GFN1-xTB (tight binding) run on trigonal Mo2S3Se (P3m1), +1% [1-100] uniaxial strain, lateral dimensions fixed (remark: doubtful: it relaxed to a cell whose proportions differ from the given one's by over 8%) finished: elastic strain energy = 0.799 meV/atom, uniaxial tensile stress (negative in compression) = 1.373 GPa
DFT (PBEsol) run on rhombohedral In4Ag4Se7S (R3m) finished: ρ_calc = 7.172 g cm⁻³, mean nearest-neighbour distance = 2.737 Å, cell parameter a = 7.852 Å, unit-cell edge length c = 19.20 Å, ⟨d⟩ from the In site to its 6 NNs = 2.775 Å
DFT (PBEsol) run on hexagonal TiSiC2 (P6_3mc) (remark: doubtful: it includes the strain energy of another functional's geometry) finished: ΔEf = -0.09 eV per atom
DFT (PBE) run on rhombohedral PbMgS2 (R3m) finished: softest optical mode frequency at q = 0 (negative if unstable) = 36.35 1/cm
DFT (PBEsol) run on cubic LaTiO3 (Pm-3m) finished: V/N = 11.9 Å³/atom; vs measured: volume 12.05 Å³/atom (diffraction)
PET-OMat-S (machine-learned potential) run on hexagonal CdAg3 (P6_3/mmc), +1% strain applied along the [11-20] axis finished: elastic strain energy = 0.318 meV/atom, uniaxial tensile stress (negative in compression) = 0.490 GPa
DFT (PBE) run on luzonite-type Ga3InP4 (P-43m) finished: ρ_calc = 4.188 g cm⁻³, mean nearest-neighbour distance = 2.419 Å, cell parameter a = 5.621 Å, ⟨d⟩ from the P site to its 4 NNs = 2.435 Å
DFT (PBEsol) run on orthorhombic CoFeB (Fmmm), (100) plane strained biaxially by +1.6%, remaining dimensions unchanged finished: net magnetization = 0.95 μB/atom
DFT (PBE) run on L10 CuNi, (100) in-plane biaxial strain of +3% (remark: doubtful) finished: out-of-plane strain ε⊥ for the (100) orientation = -2.069 %
LAK run on hexagonal Pd3Pt3GeSi2 (P-62m) (remark: doubtful: it includes the strain energy of another functional's geometry) finished: ΔEf = -0.58 eV per atom
SCAN run on TiHf2Si6 (C222), on the lattice of TiTa2Si6 finished: electronic DOS in a window of about ±0.2 eV centered on the Fermi energy = 0.342 states/eV per atom
PET-OMat-S (machine-learned potential) run on monoclinic Al2CuAg (Cm), -0.8% strain applied along the [001] axis finished: V/N = 15.2 Å³/atom
DFT (PBEsol) run on tetragonal CGeSi14 (P-42m) finished: ρ_calc = 2.643 g cm⁻³, mean nearest-neighbour distance = 2.225 Å, cell parameter a = 5.321 Å, unit-cell edge length c = 10.60 Å, ⟨d⟩ from the C site to its 4 NNs = 1.992 Å
PET-OMat-S (machine-learned potential) run on rhombohedral ZnMgSe2 (R-3m), -2% strain applied along the [0001] axis finished: softest optical mode frequency at q = 0 (negative if unstable) = 41.86 1/cm
DFT (r2SCAN) run on tetragonal palladium oxide (remark: without LO-TO splitting) finished: ω_max(Γ) = 606 1/cm; vs measured: highest zone-centre phonon 651 cm⁻¹ (B1g, highest of Raman-active modes only, Raman scattering)
PET-OMat-S (machine-learned potential) run on cubic TlAgScMg (F-43m) finished: softest optical mode frequency at q = 0 (negative if unstable) = 73.98 1/cm